First-principles data

r2SCAN+rVV10 run on KZn4(BO3)3 (P2/c) finished: cohesive energy = 5.22 eV per atom
HSE06 run on Ti5Ge3 (P6_3/mcm) finished: lattice constant a = 7.524 Å, lattice constant c = 5.185 Å; vs experimental value: a = 7.563, c = 5.228 Å (D8_8)
revPBE run on Ba3Zr2S7 (P42/mnm) finished: energy of formation = -1.8 eV/atom
vdW-DF2 run on cubic perovskite thallium manganese chloride (Pm-3m) finished: bulk modulus = 34 GPa
LDA run on CZTSe (I-42m) (remark: the same as without the splitting, since it is a metal in LDA) finished: highest phonon at Γ with LO-TO splitting = 230 cm⁻¹
r2SCAN-L run on NbBr5 (P-1) finished: volume = 33 Å³/atom; vs experimental value: volume = 30.28 Å³/atom (215 K, diffraction)
PBE run on K2EuGeSe5 (P21/c) (remark: it relaxed far from the starting structure) finished: lattice constant a = 11.939 Å, lattice constant b = 10.117 Å, lattice constant c = 8.958 Å, cell angle β = 89.90 degrees
PBE0 run on CeMoO4Cl (Pc) finished: volume = 16 Å³/atom; vs experimental value: volume = 15.71 Å³/atom (297 K, diffraction)